First-principles data

compound  space group  system  method  remark  V/N [Å3/atom]  experimental value
Co4PtAl5  P4/mmm  -  SG4  -  11.9  -
trigonal Ga1 In5 P6  No. 156  ε$_{biax}$ = +2% in the (0001) plane  PET-OMat-S (machine-learned potential)  -  26.3  -
zincblende mercury(II) telluride  -  ε$_{biax}$ = -3% in the (110) plane  r2SCAN meta-GGA  -  34.5  unstrained HgTe (F-43m): volume 33.50 Å³/atom (diffraction)
MnPdNi  C2/m  -  SevenNet-l3i5 (machine-learned potential)  doubtful: it relaxed to a cell whose proportions differ from the given one's by over 8%  13.0  -